DFT results

When the (100) surface of MgCd4Se2Te3 [I-4m2] (4.5 Å film) is calculated with DFT (PBEsol), the surface energy is 0.3 J/m2.
When Pd2InAs (100) [Pmn2_1, #31] (slab thickness = 7.1 Å) is calculated with PET-MAD-S 1.6 (machine-learned potential), the surface energy is 1.1 J/m2.
We ran PBE+D3(BJ) on chalcopyrite AgAlSe2 and found that its calculated band gap is 1.4 eV. When it is measured, the band gap is 2.55 eV (chalcopyrite).
When Bi substituting for Sb in BaPtSb [P-6m2] (1 in 8) is calculated with revPBE (remark: doubtful), the density of states within about 0.4 eV of the Fermi level is 0.549 states/eV per atom.
When the (10-10) surface of wurtzite AlP [P63mc] (10.0 Å film) is calculated with HSE06@PBE, the electron affinity is 3.5 eV.
When zincblende ZnS (110) (slab thickness = 7.7 Å) is calculated with PET-OMAD-S (machine-learned potential), the surface energy is 0.5 J/m2.
When TaNbC [P3m1] is calculated with DFT (PBEsol), the elastic constant C33 is 484.4 GPa and the elastic constant C44 is 103.7 GPa.
When LaSbTe (100) [P4/nmm, #129] (slab thickness = 8.8 Å) is calculated with DFT (PBE), the electron affinity is 4.2 eV.
We ran DFT (PBE) on a N substitutional on S in 1T-HfS2 [P-3m1, #164] (1-in-18 doping, with +1.6% equibiaxial strain parallel to (0001)) (remark: doubtful: it includes the strain energy of another functional's geometry) and found that its substitution energy is 1.5 eV.
We ran r2SCAN meta-GGA on a Pd substitutional on Pt in sperrylite (PtAs2) (1/8 substitution) and found that its substitution energy is 0.7 eV.
We ran r2SCAN+D3(BJ) on ordered In0.125Ga0.5Al0.375As [Pm, #6] and found that its calculated band gap is 1.1 eV.
We ran DFT (PBEsol) on a neutral O vacancy (next to 1 Mg and 2 Mo) in majindeite (Mg2Mo3O8) (26-atom cell, μ_i = μ_i(pure element)) and found that its defect formation energy is 5.2 eV.
We ran DFT (PBEsol) on MoP2 [C2/m, #12] and found that its energy of formation is -0.6 eV/atom.
We ran CHGNet 0.3.0 (machine-learned potential) on Pt3Au [Pm-3m, #221] and found that its volume is 16 Å³/atom.
We ran DFT (PBEsol) on ZrTiNiSi3 (010) [Amm2, #38] (slab thickness = 3.7 Å) and found that its calculated band gap is 0.0 eV.
We ran revPBE on Si2GeC [P-4m2, #115] and found that its density of states within about 0.4 eV of the Fermi level is 0.180 states/eV per atom and its highest zone-centre vibration of the computed cell is 595.0 cm⁻¹.
When a neutral S vacancy in Zr2CS MAX phase (32-atom cell, μ_i = μ_i(pure element)) is calculated with r2SCAN meta-GGA (remark: doubtful: it includes the strain energy of another functional's geometry), the defect formation energy is 4.3 eV.
We ran HSE06@PBE on a neutral Al vacancy in GaAl3N4 [P-43m] (32-atom cell) and found that its calculated widest gap near the Fermi level is 2.523 eV, its calculated gap between filled and empty levels is 1.195 eV, its net spin moment of the cell is 3 μB and its largest spin moment on one atom is 0.224 μB. Experimentally, Al0.75Ga0.25N (alloy, wurtzite, P63mc) has a band gap of 5.25 eV (film, 300 K, deep-UV photoluminescence).
When layered hexagonal AlN (0001) [P6_3/mmc, #194] (slab thickness = 14.6 Å) is calculated with DFT-LDA, the electron affinity is 2.3 eV. When AlN (phase not stated) is measured, the electron affinity is 1.9 eV (clean surface, approximate).
When CsSrBr3 (001) [Pnma, #62] (slab thickness = 8.1 Å) is calculated with DFT (PBEsol), the ionization energy is 6.4 eV.
When CsCNS (100) [Pnma, #62] (slab thickness = 8.2 Å) is calculated with DFT (PBE), the ionization energy is 5.4 eV.
We ran r2SCAN meta-GGA on ordered Mg0.6Zn0.4O [R-3m, #166] and found that its calculated widest gap near the Fermi level is 3.131 eV and its calculated gap between filled and empty levels is 3.131 eV.
When Ba [Im-3m] is calculated with DFT (PBEsol), the lattice constant a is 4.881 Å, the density is 3.922 g/cm³, the mean distance to the nearest neighbour is 4.227 Å and the mean distance from Ba to its 8 nearest neighbours is 4.227 Å. Experimentally, it has a = 5.013 Å (bcc, 299 K) and a density of 3.62 g/cm³ (bcc, 293 K).
When a vanadium substitutional on Zr in ZrTa2C3 [P-3m1, #164] (1/4 substitution) is calculated with optB86b-vdW, the density of states within about 0.4 eV of the Fermi level is 0.352 states/eV per atom.